Simulation summary

* PtTe$_{5}$ [P2/m]: r2SCAN+rVV10 calculated band gap E$_{g}$ 0.00 eV
* Nb$_{2}$Ru, slab cut parallel to the (001) plane, around 10 angstroms thick, outermost niobium swapped out for aluminum: HISS calculated band gap E$_{g}$ 0.00 eV
* Ti$_{2}$Ni$_{2}$Al [P4/mbm], (100) surface, 10.1 Å thick film: r2SCAN calculated band gap E$_{g}$ 0.00 eV
* TaMoN2 [P-6m2]: HSE06 calculated band gap E$_{g}$ 0.00 eV
* Co$_{2}$MoSi$_{3}$ [R3m], (11-20) surface, 5.7 Å thick film: HSEsol calculated band gap E$_{g}$ 0.28 eV
* BaTiF$_{6}$, slab cut parallel to the (11-20) plane, around 7 angstroms thick, outermost fluorine swapped out for hydrogen: HSE06 calculated band gap E$_{g}$ 4.35 eV
* ZrNiSi [P4/nmm]: r2SCAN calculated band gap E$_{g}$ 0.00 eV
* ThNiPb [F-43m], (110) surface, 9.3 Å thick film: r2SCAN calculated band gap E$_{g}$ 0.21 eV
* WTiSi$_{2}$C$_{4}$ [P3m1], (11-20) surface, 6.3 Å thick film: HSE12s calculated band gap E$_{g}$ 0.45 eV
* ordered Sc$_{2}$S$_{0.5}$Te$_{2.5}$ [C2/m], (010) surface, 7.8 Å thick film: MS-B86bl calculated band gap E$_{g}$ 0.38 eV
* ordered AlP$_{0.4}$Sb$_{0.6}$ [R3m], (11-20) surface, 4.2 Å thick film: r2SCAN calculated band gap E$_{g}$ 2.10 eV
* RuInI$_{6}$ [C2], two-dimensional structure, 2 monolayers: PBEsol+DMFT calculated band gap E$_{g}$ 0.00 eV
* ordered CsI$_{0.5}$Br$_{1.5}$ [Cm]: WC calculated band gap E$_{g}$ 2.26 eV
* SiBiTe$_{3}$ [R-3], two-dimensional structure, 1-layer: HSE06+D3 calculated band gap E$_{g}$ 1.97 eV; vs experiment: bulk SiBiTe3 (R-3): band gap 0.25 eV (infrared absorption edge)
* BaMg$_{3}$ [P6$_{3}$/mmc], (0001) surface, 8.1 Å thick film: PBEsol calculated band gap E$_{g}$ 0.00 eV
* TiSe$_{2}$, slab cut parallel to the (001) plane, around 8 angstroms thick, outermost selenium swapped out for sulfur: AM05 calculated band gap E$_{g}$ 0.00 eV
* TiWO$_{3}$ [C2/m], (100) surface, 20.8 Å thick film: SCAN+rVV10 calculated band gap E$_{g}$ 0.00 eV
* SrAuIn [Pnma], (010) surface, 4.7 Å thick film: r2SCAN calculated band gap E$_{g}$ 0.00 eV
* CdZn4SeTe4 [Imm2], (100) surface, 6.4 Å film: HSE06 calculated band gap E$_{g}$ 2.56 eV
* CoNi$_{4}$Al$_{5}$ [C2/m], (100) surface, 11.7 Å thick film: HSEsol calculated band gap E$_{g}$ 0.00 eV
* BaSiF$_{6}$ [Fm-3m], (110) surface, 15.1 Å thick film: PBEsol calculated band gap E$_{g}$ 5.23 eV
* Sr$_{2}$SnSbP [Cm]: HSE06 calculated band gap E$_{g}$ 0.59 eV
* ordered Si$_{2}$Se$_{0.5}$S$_{0.5}$ [P-1]: HSE06 calculated band gap E$_{g}$ 0.65 eV
* Sc$_{2}$HfCu [P4/mmm], (110) surface, 6.7 Å thick film: HSE06 calculated band gap E$_{g}$ 0.00 eV
* vacancy-ordered double perovskite Rb$_{2}$PdBr$_{6}$ [Fm-3m], (110) surface, 10.9 Å thick film: HISS calculated band gap E$_{g}$ 2.12 eV
* TiRu3Al2 [P-3m1]: PBEsol calculated band gap E$_{g}$ 0.00 eV
* TaV$_{2}$Co$_{5}$ [I4/mmm]: HSE06 calculated band gap E$_{g}$ 0.00 eV
* ordered Cd$_{0.5}$Zn$_{0.5}$S [Pmc2$_{1}$], (010) surface, 13.8 Å thick film: HSE06 calculated band gap E$_{g}$ 2.78 eV
* NbPd$_{6}$Zn [P4/mmm]: HSE06 calculated band gap E$_{g}$ 0.00 eV
* ordered Al$_{0.75}$Ga$_{1.25}$NP [P1]: GW (G0W0 from r2SCAN) calculated band gap E$_{g}$ 1.41 eV
* NbTa$_{4}$Mo [P-1]: r2SCAN calculated band gap E$_{g}$ 0.00 eV
* Hf3Co [Cmcm]: HSE06 calculated band gap E$_{g}$ 0.00 eV